{"compound": "CdPbSi2O7", "space_group": "C2", "method": "DFT-PBEsol", "electron effective mass [m₀]": 0.37}
{"compound": "4H-germanium", "space_group": "#194", "system": "(10-10) in-plane biaxial strain of -1.5%", "method": "GFN1-xTB (tight binding)", "strain energy E_s [meV/atom]": 4.283, "average of the two in-plane principal stresses (tension taken as positive) [GPa]": -1.829}
{"compound": "WZrS4", "space_group": "#187", "method": "DFT (LDA)", "enthalpy of formation [eV per atom]": -1.25}
{"compound": "GeBi2Te4", "system": "2D form, isotropic in-plane strain of +2%", "method": "DFT (r2SCAN)", "frequency of the lowest Γ-point optical mode (negative values denote imaginary frequencies) [1/cm]": -42.28}
{"compound": "LiBiCl4", "system": "2D form, isotropic in-plane strain of -0.75%", "method": "DFT-PBE", "computed bandgap energy [eV]": 2.93}
{"compound": "fluorite-type PtGa2", "method": "DFT (r2SCAN)", "a-axis lattice constant [Å]": 5.935, "mass per unit volume [g/cc]": 10.63, "mean nearest-neighbor separation [Å]": 2.570, "experiment": "a = 5.923 Å (cubic)"}
{"compound": "SiSn", "space_group": "Fmmm", "method": "DFT-PBE", "frequency of the lowest Γ-point optical mode (negative values denote imaginary frequencies) [1/cm]": 51.24}
{"compound": "GeBi2Sb2Te7", "space_group": "P3m1", "system": "+1.5% biaxial strain in the (0001) plane", "method": "HSE06@PBE", "remark": "doubtful: the step to a band edge, which was taken from another method's bands, may not hold here", "computed minimum direct band gap [eV]": 0.367}
{"compound": "AlCNi3", "space_group": "Pm-3m", "system": "+4.5% uniaxial strain along [110]", "method": "DFT-PBEsol", "near-Fermi-level density of states (DOS, window half-width ≈ 0.2 eV) [states/eV per atom]": 0.429, "strain energy E_s [meV/atom]": 10.36, "uniaxial normal stress (compression negative) [GPa]": 7.235}
{"compound": "Ga3AlN4", "space_group": "P3m1", "system": "+3% biaxial strain in the (0001) plane, other dimensions held", "method": "GFN1-xTB (tight binding)", "remark": "without LO-TO splitting", "highest-frequency Γ mode without LO–TO splitting [1/cm]": 494}
{"compound": "Ag3PS4 (silver thiophosphate)", "space_group": "#31", "system": "(001) in-plane biaxial strain of +3.6%", "method": "DFT (r2SCAN)", "computed bandgap energy [eV]": 1.37, "experiment": "unstrained Ag3PS4 (Pmn21): band gap = 2.43 eV (powder, diffuse reflectance)"}
{"compound": "RbAgFeO2", "space_group": "Cccm", "method": "PBE+U", "maximum atom-resolved spin moment [Bohr magnetons]": 4.050}
{"compound": "ZrTe2", "system": "sheet, -0.75% biaxial strain in its plane", "method": "DFT-PBEsol", "near-Fermi-level density of states (DOS, window half-width ≈ 0.2 eV) [states/eV per atom]": 0.352, "strain energy E_s [meV/atom]": 0.988, "avg. in-plane σ_2D (tension > 0) [N/m]": -0.499}
{"compound": "LuAg2FeO4", "space_group": "#12", "method": "DFT-PBE", "magnetization M [μ_B/atom]": 0.62}
{"compound": "ZrNbWC3", "space_group": "#156", "method": "DFT (r2SCAN)", "cell volume per atom [Å^3/atom]": 11.5}
{"compound": "LuRu3C", "space_group": "Pm-3m", "system": "+2.4% biaxial strain in the (110) plane", "method": "DFT (LDA)", "cell volume per atom [Å^3/atom]": 13.7}
{"compound": "MoP", "space_group": "Fm-3m", "method": "WC", "enthalpy of formation [eV per atom]": -0.06}
{"compound": "WO3 (tungsten(VI) oxide)", "space_group": "#129", "method": "DFT-PBE", "mass per unit volume [g/cc]": 6.707, "mean nearest-neighbor separation [Å]": 1.839, "a-axis lattice constant [Å]": 5.361, "cell parameter along the c axis [Å]": 3.995, "minimum W–neighbor distance d_min [Å]": 1.765, "experiment": "a = 5.303, c = 3.935 Å (diffraction); WO3 (P21/c): density = 7.16 g/cm³ (crystalline, approximate)"}
{"compound": "FeSi-type ruthenium monosilicide", "space_group": "#198", "method": "SevenNet-l3i5 (machine-learned potential)", "frequency of the lowest Γ-point optical mode (negative values denote imaginary frequencies) [1/cm]": 122.9}
{"compound": "Sn3GeO8", "space_group": "#65", "method": "DFT-PBE", "Hill shear modulus [GPa]": 90.68, "VRH-averaged elastic modulus E [GPa]": 232.4, "VRH Poisson's ratio": 0.282, "polycrystalline longitudinal sound velocity [km/s]": 6.779, "transverse sound velocity v_t of the polycrystalline aggregate [km/s]": 3.738, "Debye temperature from elastic constants [K]": 543.6}
{"compound": "GdYPt2Pb2", "space_group": "#160", "method": "DFT-PBEsol", "enthalpy of formation [eV per atom]": -0.83}
{"compound": "GeSb2Se2Te2", "system": "2D form, +2% in-plane uniaxial strain perpendicular to the shortest lattice vector, other dimensions fixed", "method": "HSE06@PBE", "computed minimum direct band gap [eV]": 0.953}
{"compound": "Ta2WCo9", "space_group": "#160", "system": "+1.5% strain along the [0001] axis, no transverse cell relaxation", "method": "EAM (force field)", "strain energy E_s [meV/atom]": 2.822, "uniaxial normal stress (compression negative) [GPa]": 4.830}
{"compound": "TaMoSeTe3", "system": "2D form, uniaxial strain ε_yy = +1%, y in-plane and ⊥ shortest lattice vector", "method": "DFT (r2SCAN)", "near-Fermi-level density of states (DOS, window half-width ≈ 0.2 eV) [states/eV per atom]": 0.628, "strain energy E_s [meV/atom]": 0.839, "uniaxial stress (tension positive) [N/m]": 0.789}
{"compound": "InSbSe3", "space_group": "#12", "method": "r2SCAN+rVV10", "remark": "doubtful: it includes the strain energy of another functional's geometry", "enthalpy of formation [eV per atom]": -0.46}
{"compound": "SbAlPAs", "space_group": "#25", "method": "DFT-PBEsol", "mass per unit volume [g/cc]": 4.973, "mean nearest-neighbor separation [Å]": 2.550, "a-axis lattice constant [Å]": 3.912, "unit-cell edge length b [Å]": 5.270, "cell parameter along the c axis [Å]": 4.125, "average distance from the Sb site to its 4 nearest neighbors [Å]": 2.662}
{"compound": "AsNbO4", "space_group": "#65", "method": "DFT-PBEsol", "mass per unit volume [g/cc]": 5.408, "mean nearest-neighbor separation [Å]": 1.999, "a-axis lattice constant [Å]": 6.708, "unit-cell edge length b [Å]": 6.846, "cell parameter along the c axis [Å]": 3.100, "average distance from the As site to its 6 nearest neighbors [Å]": 2.101}
{"compound": "Al4PAsSb2", "space_group": "#8", "system": "(100) in-plane biaxial strain of +2%", "method": "DFT (r2SCAN)", "strain energy E_s [meV/atom]": 8.814, "average of the two in-plane principal stresses (tension taken as positive) [GPa]": 2.700}
{"compound": "epsilon-titanium hydride", "space_group": "#139", "system": "+1% biaxial strain parallel to (110), zero out-of-plane strain", "method": "DFT (LDA)", "near-Fermi-level density of states (DOS, window half-width ≈ 0.2 eV) [states/eV per atom]": 0.463, "⟨v_F⟩ [10⁵ m/s]": 2.107, "strain energy E_s [meV/atom]": 0.834, "average of the two in-plane principal stresses (tension taken as positive) [GPa]": 3.085}
{"compound": "NiSnAs2", "space_group": "R3m", "system": "+1% uniaxial strain along [11-20]", "method": "DFT-PBE", "strain averaged over the two transverse directions [%]": -0.386}
{"compound": "HfSnO4", "space_group": "Cmmm", "method": "HSE06@PBE", "computed bandgap energy [eV]": 3.89}
{"compound": "Ag2In2GeS6", "space_group": "#9", "method": "DFT (LDA)", "electron effective mass [m₀]": 0.16}